DFT-HSE06 run on lead chloroiodide (PbICl) (space group C2/m) finished: calculated least direct gap = 2.95 eV
DFT-r2SCAN run on Al2BaMg2N4 (space group C2/m) finished: energy of formation = -1.21 eV per atom
r²SCAN, from the optical spectrum run on AgInSn (space group Fmmm) finished: plasma energy of the free electrons = 7.27 eV
self-consistent phonons (a learned potential corrected by r²SCAN, on DFT's structure as the potential relaxed it when warm) run on antifluorite disodium selenide, temperature: 300 finished: lowest static frequency in the superlattice at 300 K by SCPH in a potential corrected to r2SCAN = 47 cm⁻¹, static frequency of the softest mode that doubles the cell at 300 K by SCPH in a potential corrected to r2SCAN = 67 cm⁻¹, static frequency of the lowest optical mode at Γ at 300 K by SCPH in a potential corrected to r2SCAN = 151 cm⁻¹, static frequency of the lowest optical mode at Γ, if it's polar, at 300 K by SCPH in a potential corrected to r2SCAN = 151 cm⁻¹, anharmonicity σ at 300 K by SCPH in a potential corrected to r2SCAN = 0.30, volume at 300 K by SCPH in a potential corrected to r2SCAN = 26.66 Å³ per atom [experiment: volume = 26.31 Å³/atom (diffraction)]